| Formula | Space group | Method | Volume per atom [Å³/atom] | lab value |
|---|---|---|---|---|
| K7CaY2B15O30 | R32 | r2SCAN | 13.9 | volume = 13.71 Å³/atom (296 K, diffraction) |
| monoclinic Li4FeAlO6 | C2 | r2SCAN+U | 8.1 | - |